DFT results

| crystal | space group | theory | remark | calculated band gap [eV] | measured |
|---|---|---|---|---|---|
| Bi$_2$AsS$_2$ | C2/m | HSE06 | - | 0.63 | - |
| RuCd2Sb | P42/mnm | r2SCAN | - | 0.00 | - |
| CaFe2O4-type BaDy$_2$O$_4$ | - | HSE06 | 4f levels left out | 4.75 | - |
| NF$_3$ | I$\bar{4}$3d | HSE06 | - | 9.17 | - |
| MgTiCl$_6$ | P$\bar{3}$1m | r2SCAN+U+rVV10 | - | 2.18 | - |
| LaYGa2O6 | Pmn21 | r2SCAN | - | 4.53 | - |
| SiAs | R3m | r2SCAN+rVV10 | - | 0.56 | SiAs (C2/m): band gap 1.45 eV (powder, diffuse reflectance) |
| Sr$_4$Mg$_2$B$_3$C$_9$O$_{15}$N$_9$ | R3 | HSE06 | - | 5.91 | - |